lanthanum diarsenide (space group P2_1/m, #11) / r²SCAN (remark: without LO-TO splitting) / highest zone-center phonon frequency: 178 cm⁻¹
Y3ZnAl3Si2 (space group P-62m, #189) / r²SCAN / resistivity at 300 K: 46.0 μΩ cm
Ba2Pt (space group R-3m, #166) / HSEsol / calculated band gap: 0.00 eV
CrW2 (space group C2/m, #12) / PBEsol / formation energy: 0.08 eV per atom
NaSe3 (space group Imm2, #44) / HSE06 / lowest optical phonon at the zone centre (negative if imaginary): 58.71 cm⁻¹
Zn2Ge2P3Sb (space group C2, #5) / r²SCAN / density: 4.672 g/cm³ / mean distance to the nearest neighbour: 2.381 Å / lattice constant a: 12.36 Å / lattice constant b: 5.598 Å / lattice constant c: 5.634 Å / β of the conventional cell: 116.5 °
MgCu (space group Cmcm, #63), in the MgZn lattice / r²SCAN / calculated band gap: 0.00 eV
RbOsF6 (space group R-3m, #166) / LDA / largest spin moment on one atom: 2.029 μB
Li2TaNb5O16 (space group P1) / PBEsol / formation energy: -2.71 eV per atom
Zr3Pt2RuZn3 (space group P-62m, #189) / OFR2 / calculated band gap: 0.00 eV
WCu5 (space group R32, #155) / HSE06 / formation energy: 0.45 eV per atom
herzenbergite (tin(II) sulfide), biaxially strained by -1% in the (100) plane / r²SCAN / lattice constant a: 11.47 Å / lattice constant b: 3.919 Å / lattice constant c: 4.501 Å / density: 4.950 g/cm³ / mean distance to the nearest neighbour: 2.634 Å / shortest distance from S to its first shell of neighbours: 2.634 Å [measured: SnS (Pnma): a = 11.19, b = 3.98, c = 4.33 Å (295 K, synchrotron powder XRD, on the paper's own axes); unstrained SnS (orthorhombic, Pnma): density 5.08 g/cm³]
Ga4AlN5 (space group I-4, #82) / HISS (remark: without LO-TO splitting) / highest zone-center phonon frequency: 743 cm⁻¹
calcium dioxide (space group C2/c, #15), biaxially strained by -3% in the (001) plane / PBEsol / volume: 11.7 Å³ per atom
LaCu2GaGe (space group I4mm, #107) / r2SCAN+SOC / density of states within about 0.2 eV of the Fermi level: 0.362 states/eV per atom
LaTiGaGe2 (space group I-4m2, #119) / PET-OMat-S (machine-learned potential) / formation energy: -0.58 eV per atom
PdO2F (space group C222_1, #20), in the NiO2F lattice / HSE06 / calculated band gap: 0.00 eV
In7As4Sb3 (space group R3m, #160) / r²SCAN (remark: doubtful; metallic, and in good metals electrons carry most of the heat; the lattice part leaves out scattering by electrons, so may be too high) / lattice thermal conductivity along the c axis at 300 K: 8.726 W/(m K)
LiCuInAlTe4 (space group I-4), +2% uniaxial strain along [110] / r²SCAN / lattice constant c: 12.37 Å / density: 4.950 g/cm³ / mean distance to the nearest neighbour: 2.658 Å / shortest distance from Cu to its first shell of neighbours: 2.608 Å / longest distance from Cu to its first shell of neighbours: 2.630 Å / mean transverse strain: -0.546 %
MgGa2SiP4 (space group I-42m, #121), in the MgGa2SiAs4 lattice / r²SCAN / lowest optical phonon at the zone centre (negative if imaginary): 112.8 cm⁻¹ / mean electronic relative permittivity: 9.331 / long-wavelength refractive index (mean over directions): 3.055
Sr2Sb2O2S3 (space group C2/m, #12), biaxially strained by +1.2% in the (001) plane / r²SCAN / volume: 22.4 Å³ per atom
Y6Cr2InN3 (space group C2/m) / PBEsol (remark: not the ground state) / net magnetic moment: 0.68 μB per atom
Cs2Y2CaMgSe6 (space group Amm2, #38) / PBEsol / volume: 31.9 Å³ per atom
MgCdSe2 (space group P-4m2), -2.4% biaxial strain in the (001) plane / TM / energy relative to the unstrained cell: 4.122 meV/atom / mean in-plane stress, positive in tension: -0.996 GPa